Calculated properties

Within r2SCAN, triclinic CaAl2Si6O16 in P1 is found to have an atomic volume of 13 Å³ per atom. Within r2SCAN+rVV10, a (0 1 2)-oriented orthorhombic TiSCl surface in Pmmn is found to have a γ_surf of 0.3 J/m^2. a (1 1 3)-oriented orthorhombic W3NiB3 surface in Cmcm (spin polarisation off) was studied in r2SCAN, where its vacuum work function equals 5.0 eV. Within the Bethe-Salpeter equation for an X-ray absorption spectrum (on r2SCAN's bands), trigonal Bi2Sn2S5 in P-3m1 (remark: at one of S's 3 sites) is found to have a S K-edge XANES first-peak cross section (BSE) of 0.46 Mb. Within r2SCAN, monoclinic SnGe2O6 in C2/c is found to have a clamped-ion permittivity ε_∞ computed with the r2SCAN functional of 3.29. tetragonal ScTi4N5 in I4/m was studied in phonons alone in PBEsol, at 300 K, where its electron mean free path λ (300 K) equals 4.6 nm. Within r2SCAN+rVV10, the (20-25) surface of Ho2FeAl3 in R-3m is found to have a vacuum work function of 3.5 eV. Within the Boltzmann equation for a metal (on r2SCAN's electron-phonon coupling, with PBEsol's spin-orbit correction), tetragonal La5SiTe4 in I4/m is found to have an electronic mean free path ℓ at T = 300 K from r²SCAN, with any spin–orbit coupling correction included of 7.2 nm, a ρ_ph(300 K) of 29.23 μΩ-cm, a ρ(300 K) for 8 nm × 8 nm wire (r2SCAN, SOC-corrected where applicable) of 41.4 μΩ-cm, a Drude momentum relaxation time of electrons at 300 K in r2SCAN, with any spin-orbit coupling correction included of 11.8 fs, a resistivity anisotropy ρ_max/ρ_min (r2SCAN, with any spin-orbit correction) of 1.21 and an electrical resistivity due to phonon scattering at 300 K in the direction of highest conductivity (r²SCAN plus any spin-orbit coupling correction) of 25.91 μΩ-cm. Cu2CdSiSeS3 in Pmn21 (temperature: 300) was studied in r2SCAN, where its r2SCAN-BTE phonon thermal conductivity at 300 K, maximised over all directions equals 3.83 W m-1 K-1, its direction-averaged phonon thermal conductivity of the isotopically pure crystal at 300 K from the Boltzmann transport equation with r2SCAN equals 3.56 W m-1 K-1, its four-phonon contribution to the total scattering rate of heat-carrying phonons at 300 K (BTE, r2SCAN) equals 15.5 %, its phonon MFP at 50% of cumulative κ_L at 300 K from the Boltzmann transport equation with r2SCAN equals 123.5 nm, its r2SCAN phonon thermal conductivity in the a direction at 300 K from Boltzmann transport theory equals 3.81 W m-1 K-1 and its lattice thermal cond. κ_latt ∥ b (T = 300 K, r2SCAN, Boltzmann eq.) equals 2.90 W m-1 K-1. tetragonal Ga2GeSe in I-42d was studied in strained cells' stresses (r2SCAN), where its longitudinal elastic stiffness given to AMSET equals 107 GPa. Within r2SCAN+U, trigonal Mg2MnF6 in P-31m is found to have a compression modulus of 95 GPa. Within r2SCAN, a (1 1 -1)-oriented monoclinic Ag2S3 surface in C2/c (remark: may be polar) is found to have a γ_surf of 0.3 J/m^2. orthorhombic ScTi2N3 in Immm was studied in r2SCAN+DMFT at 600 K with no U on the anions, paramagnetic, from the conductivity under 0.5 eV, where its DMFT plasma energy from the partial conductivity sum rule with a cutoff of 0.5 eV equals 5.95 eV. monoclinic Ba6IrO2 in C2/c was studied in r2SCAN, where its density equals 4.36 g cm⁻³, its energy above the convex hull of competing phases equals 57 meV/atom, its E_coh equals 4.06 eV per atom and its DOS(E_F) equals 0.48 per eV per atom. Within AMSET without the carriers' screening of phonons (r2SCAN's bands fitted to HSE06's, with spin-orbit coupling), 2H-AgGaO2 is found to have a relative contribution of polar optical phonons to hole scattering in the pure crystal at 600 K of 79 %, a p-type power factor anisotropy at 600 K (AMSET, best-axis peak over worst-axis value at the same doping) of 1.1, a (S²σ)_max for hole doping along the highest-PF axis (AMSET, T = 600 K) of 20.3 μW/(cm K²), a p-type conductivity at p = 10¹⁹ cm⁻³ and 600 K (AMSET) of 5 S/cm and an AMSET-calculated mobility at 600 K for a hole concentration of 10¹⁹ cm⁻³ of 3 cm²/(V s). Within r2SCAN, orthorhombic Sr3Ag11 in Immm is found to have an E_f of -0.2 eV per atom. Within r2SCAN, tetragonal Cr2SiO5 in I4_1/amd is found to have a density of 4.08 g cm⁻³, an energy above the convex hull of competing phases of 7 meV/atom and an E_coh of 5.88 eV per atom. Within the Boltzmann equation for a metal (r2SCAN, scaled by Ziman's formula, with PBEsol's spin-orbit correction), orthorhombic Lu2CoGe6 in Amm2 is found to have a r2SCAN Ziman electron-phonon resistivity at 77 K, SOC-corrected where applicable of 8.79 μΩ-cm. B2 CoBe was studied in r2SCAN, where its largest site-resolved magnetic moment equals 0.51 μ_B, its magnetic polarization J equals 0.31 T, its unsigned degree of spin polarisation at E_F equals 64 % and its energy gain of the FM state over the most stable alternative spin configuration equals 13 meV per magnetic atom. Within r2SCAN, monoclinic RuNbO4 in C2/m (spin polarisation off) is found to have a density of 6.43 g cm⁻³, an E_coh of 6.04 eV per atom and a DOS(E_F) of 0.514 per eV per atom. Within r2SCAN+U, cubic Mn2GeO4 in Fd-3m is found to have a Λ_50 (r2SCAN+U phonon BTE, 300 K) of 65.0 nm and a Γ_4ph/Γ_total of heat-carrying phonons at 300 K (r2SCAN+U, BTE) of 5.4 %. Tb2CF2 in P-3m1 was studied in HSE06 (remark: 4f levels left out), where its calculated energy gap equals 1.8 eV. BiIn3S6 in P21/m was studied in HSE06, where its calculated energy gap equals 2.7 eV. Within r2SCAN, GeO2 in Fdd2 is found to have a modulus of rigidity (G) of 23 GPa and a Young's modulus E of 54 GPa. As measured, GeO2 (amorphous, glass) has a Young's modulus of 43.3 GPa. As measured, GeO2 (amorphous, vitreous) has a shear modulus of 18.9 GPa (77 K). tetragonal Ti4MoRe5 in P4/mmm was studied in r2SCAN, where its calculated energy gap equals 0.0 eV. Zn4Ge2O7(O3) in Imm2 was studied in r2SCAN, where its net spin moment equals 0.0 μB/atom. Within r2SCAN, a (1 1 2)-oriented tetragonal Ca4SnS5 surface in I4/mmm is found to have a γ_surf of 0.5 J/m^2. Within r2SCAN+rVV10, arsenopyrite-type FeAsTe is found to have a net spin moment of 0.0 μB/atom. monoclinic Pt6B in C2/c was studied in r2SCAN, where its compression modulus equals 248 GPa. Within r2SCAN+D4 with independent particles and HSE06's gap, where absorption reaches 1 per μm, orthorhombic ScSbTe3 in Pnma (remark: by direct transitions alone, 0.16 eV above the indirect gap) is found to have an E(α = 1 μm⁻¹) of 1.32 eV. D03 Cu3Al was studied in r2SCAN, where its net spin moment equals 0.0 μB/atom. Within r2SCAN0, Lu3Al5O12 in Ia-3d is found to have a calculated smallest direct band-gap energy E_g,dir of 7.77 eV, a calculated E_gap with SO coupling of 7.73 eV, a density of 6.81 g cm⁻³ and an energy above the convex hull of competing phases of -19 meV/atom. Experimentally, it has a band gap of 7.0 eV (garnet), an optical gap of 7.28 eV (8 K, host exciton peak) and a density of 6.7 g/cm³ (garnet, synthetic, specific gravity).